At the PBEsol level, Pt2CoFe [R3m] shows a volume of 13.3 Å³/atom.
According to MACE-MPA-0 (machine-learned potential), Mg2Ca2OF6 [Pmmn] (+2% biaxial strain in the (001) plane) has a volume of 13.4 Å³/atom.
According to LDA, L12 Sn3La [Pm-3m] has a volume of 26.1 Å³/atom. Measurements on Sn3La (Pm-3m) find a volume of 27.17 Å³/atom (diffraction).
According to Stillinger-Weber (force field), ZnCd3Te2Se2 [Pm] has a volume of 29.4 Å³/atom.
At the LDA level, GaIn5N6 [P3m1] (-0.5% uniaxial strain along [0001]) shows a volume of 14.6 Å³/atom.
At the PBE level, Cs4ZrSnI12 [R-3m] (+0.75% biaxial strain in the (11-20) plane) shows a volume of 48.9 Å³/atom.
According to PET-MAD-S 1.6 (machine-learned potential), GaAlNP [R3m] has a volume of 15.5 Å³/atom.
According to PBE, ordered CdSe0.8Te0.2 [I-4m2] has a volume of 31.0 Å³/atom.